Simulation summary

With DFT-LDA, we obtain for LaNi2Ge2 (lanthanum nickel germanide) [I4/mmm, No. 139] (+1% uniaxial strain along [001]) a N(E) within ~0.2 eV of E_F of 0.789 states/eV per atom.
Calculations on Si4GeC3 [P-43m, No. 215] (-2% uniaxial strain along [111]) with r2SCAN meta-GGA (remark: doubtful) yield a N(E) within ~0.2 eV of E_F of 0.085 states/eV per atom.
Calculations on SrFeNO2 [P4/mmm, No. 123] with AM05 yield a N(E) within ~0.2 eV of E_F of 0.419 states/eV per atom, a spin polarization near the Fermi level of -12.52 % and a maximum site-projected spin moment of 1.957 μB.
With DFT (PBE), we obtain for MnCo3 intermetallic [R-3m, No. 166] (-0.5% biaxial strain in the (0001) plane) a N(E) within ~0.2 eV of E_F of 1.104 states/eV per atom, an average Fermi velocity of 2.914 10⁵ m/s, a spin polarization near the Fermi level of -42.41 % and a maximum site-projected spin moment of 2.710 μB. Experiment gives unstrained Co0.75Mn0.25 (alloy, Fm-3m) an ordered moment of 0.6 μB (for Co, average moment).
With DFT (PBEsol), we obtain for Sc3AlB (scandium aluminum boride) [Pm-3m, No. 221] (at 6 GPa) a N(E) within ~0.2 eV of E_F of 1.238 states/eV per atom.
Calculations on Hf2VN3 [P-3m1] with DFT (PBE) (remark: doubtful) yield a N(E) within ~0.2 eV of E_F of 0.490 states/eV per atom.
Calculations on CoCu3 intermetallic [P4/mmm, No. 123] with DFT-LDA yield a N(E) within ~0.2 eV of E_F of 0.780 states/eV per atom, an average Fermi velocity of 3.612 10⁵ m/s, a spin polarization near the Fermi level of -56.11 % and a maximum site-projected spin moment of 1.470 μB.
Calculations on NbZr2O6 (niobium zirconium oxide) [I4/mmm, No. 139] (+2.4% biaxial strain in the (110) plane) with LAK yield a N(E) within ~0.2 eV of E_F of 0.555 states/eV per atom.
Calculations on Co2PtAl intermetallic [Pmmm, No. 47] (+1.6% biaxial strain in the (100) plane) with DFT (PBE) yield a N(E) within ~0.2 eV of E_F of 1.218 states/eV per atom, an average Fermi velocity of 2.255 10⁵ m/s, a spin polarization near the Fermi level of -67.52 % and a maximum site-projected spin moment of 1.242 μB.
With DFT (PBEsol), we obtain for antiperovskite MgCo3C (remark: doubtful) a N(E) within ~0.2 eV of E_F of 0.737 states/eV per atom and a spin polarization near the Fermi level of -52.47 %.
With r2SCAN meta-GGA, we obtain for TaSi2 (tantalum silicide) [I4/mmm, No. 139] a N(E) within ~0.2 eV of E_F of 0.258 states/eV per atom and an average Fermi velocity of 8.206 10⁵ m/s.
With DFT (PBE), we obtain for FeO (iron oxide) [P42/mmc, No. 131] (on the lattice of CuO) a N(E) within ~0.2 eV of E_F of 1.283 states/eV per atom, an average Fermi velocity of 1.655 10⁵ m/s, a spin polarization near the Fermi level of -51.96 % and a maximum site-projected spin moment of 2.499 μB. When FeO (Fm-3m) is measured, the ordered moment is 4.03 μB (for Fe, for the composition Fe₀.₉₉O, at 8 K, by neutron diffraction, on a powder).
Calculations on NiAl7 intermetallic [I4/mmm, No. 139] with DFT-LDA yield a N(E) within ~0.2 eV of E_F of 0.318 states/eV per atom.
With optB88-vdW, we obtain for BaCaNb2O6 (barium calcium niobium oxide) [P4/mmm, No. 123] (+2.25% uniaxial strain along [100], other dimensions held) a N(E) within ~0.2 eV of E_F of 0.255 states/eV per atom.
With DFT (PBE), we obtain for rock-salt YTe a N(E) within ~0.2 eV of E_F of 0.588 states/eV per atom and an average Fermi velocity of 7.806 10⁵ m/s.
Calculations on alpha-MoB (+2% uniaxial strain along [110], other dimensions held) with DFT (PBEsol) yield a N(E) within ~0.2 eV of E_F of 0.345 states/eV per atom, a strain energy per atom of 7.722 meV/atom and a σ_uniaxial (tensile > 0) of 11.98 GPa.